DFT results

[r2SCAN+U] Fe8TiO14 (R3): density = 5.04 g/cm³, energy above competing phases = 23 meV/atom
[r2SCAN] NiPt (R-3m), (0001)-oriented surface (remark: on the Ni side of (0001), next to Ni): barrier to splitting adsorbed H2O in r2SCAN = 0.47 eV, transition-state energy for splitting H2O in r2SCAN = -0.2 eV, energy of H2O's fragments side by side in r2SCAN = -2.15 eV
[r2SCAN+rVV10] CsLi4AlAs2S (Ibam): bulk modulus = 31 GPa
[HSE06] WMoS4 (Pmma): calculated band gap = 1.4 eV [measured: WMoS4 (alloy, P63/mmc): band gap = 1.4 eV (photoluminescence at ambient conditions)]
[HSE06] LaY(BO3)2 (Pmc21): calculated least direct gap = 6.15 eV
[r2SCAN] LuSi (Pnma): magnetic moment = 0.0 μB/atom
[r2SCAN] Er2Pd6Be (Fm-3m): bulk modulus = 146 GPa
[r2SCAN] B5O3N3 (P-62m), (10-13)-oriented surface: surface energy = 1.6 J/m2
[r2SCAN] Hf3GeSi2O12 (C2/c): density = 7.96 g/cm³, energy above competing phases = 53 meV/atom, cohesive energy = 6.88 eV/atom
[RPBE] Na26Li2Mg24RhBi25 (P2), (010)-oriented surface (remark: relaxed again to a volume 8% larger than its try's): adsorption energy of CO by RPBE = -1.97 eV
[r2SCAN] YMoS3 (R-3): density = 3.67 g/cm³, energy above competing phases = 301 meV/atom, cohesive energy = 5.06 eV/atom
[r2SCAN] Be6BN4 (P-3m1): formation energy = -0.9 eV/atom